Simulation summary

Task: estimate the PBEsol result for the barium strontium titanium oxide BaSr$_2$Ti$_3$O$_9$ in P4/mmm, tetragonal.
Answer: volume 12.1 Å³ per atom

Q: What does PBEsol give for 4H-SiC in P6$_3$mc, hexagonal (P63mc starting geometry)?
A: The energy relative to the R3m structure is -0.45 meV/atom.

In the lab, unstrained Lu2CdS4 (Fd-3m) shows a volume of 23.41 Å³/atom (diffraction).
Task: estimate the r2SCAN result for the lutetium cadmium sulfide Lu$_2$CdS$_4$ in Fd-3m, cubic (biaxial ε$_∥$ = +0.8%, (001) plane).
Answer: volume 24.4 Å³ per atom

Q: What does PBE give for ordered Ta$_{0.25}$Nb$_{0.75}$C in P3m1, trigonal (at the lattice parameters of TaNb$_3$N$_4$)?
A: The density of states within about 0.2 eV of the Fermi level is 0.644 states/eV per atom.

Task: estimate the r2SCAN+SOC result for L12 LaPb$_3$ in Pm-3m, cubic (biaxial ε$_∥$ = -2%, (001) plane).
Answer: density of states within about 0.2 eV of the Fermi level 0.665 states/eV per atom and mean in-plane stress, positive in tension -1.293 GPa

Task: estimate the PBEsol result for a two-dimensional structure of HgGeSe$_3$.
Answer: mean distance to the nearest neighbour 2.632 Å, height between the outermost atoms 6.500 Å and lattice constant a 3.740 Å

Q: What does LDA give for the titanium molybdenum nitride TiMoN$_2$ in P-6m2, hexagonal?
A: The density of states within about 0.2 eV of the Fermi level is 0.521 states/eV per atom.

In experiments on InTe (P63/mmc), the band gap is 2.1 eV (film, 1 layer, scanning tunnelling spectroscopy).
Q: What does HSE06@PBE give for the indium telluride InTe in P6$_3$/mmc, hexagonal (biaxial ε$_∥$ = -1.2%, (0001) plane)?
A: The calculated band gap is 0.77 eV.

Task: estimate the MACE-MPA-0 (machine-learned potential) result for LiGdOS in P4/nmm, tetragonal.
Answer: volume 16.4 Å³ per atom

Q: What does PBE give for Ba$_2$Fe$_4$P$_3$As in Amm2, orthorhombic?
A: The lattice constant a is 5.452 Å, the lattice constant b is 5.451 Å and the lattice constant c is 12.37 Å.

In experiments on CdF2 (Fm-3m), the volume is 13.03 Å³/atom (diffraction).
Task: estimate the revPBE result for the cadmium fluoride CdF$_2$ in P4$_2$/mnm, tetragonal.
Answer: volume 16.6 Å³ per atom

Q: What does r2SCAN give for the aluminum tantalum oxide AlTaO$_4$ in P-4m2, tetragonal?
A: The hole mass (harmonic mean over directions) is 1.020 m_e.

Task: estimate the r2SCAN result for the cadmium lead oxide CdPbO$_2$ in P2$_1$/m, monoclinic (remark: doubtful: it includes the strain energy of another functional's geometry).
Answer: formation energy -1.11 eV per atom

Q: What does PBEsol give for the chromium titanium hafnium nitride CrTi$_2$HfN$_4$ in Pmmm, orthorhombic?
A: The lattice constant a is 3.026 Å, the lattice constant b is 4.295 Å, the lattice constant c is 5.955 Å, the density is 8.202 g/cm³, the mean distance to the nearest neighbour is 2.084 Å and the shortest distance from Ti to its first shell of neighbours is 2.061 Å.

Task: estimate the PBEsol result for the barium strontium titanium oxide BaSrTi$_2$O$_6$ in I4mm, tetragonal (strained +4.5% in shear between [001] and [100]).
Answer: electron effective mass 0.80 electron masses

Task: estimate the PBEsol result for the magnesium yttrium oxide MgY$_2$O$_4$ in I4/mmm, tetragonal (remark: without LO-TO splitting).
Answer: highest zone-center phonon 862 cm⁻¹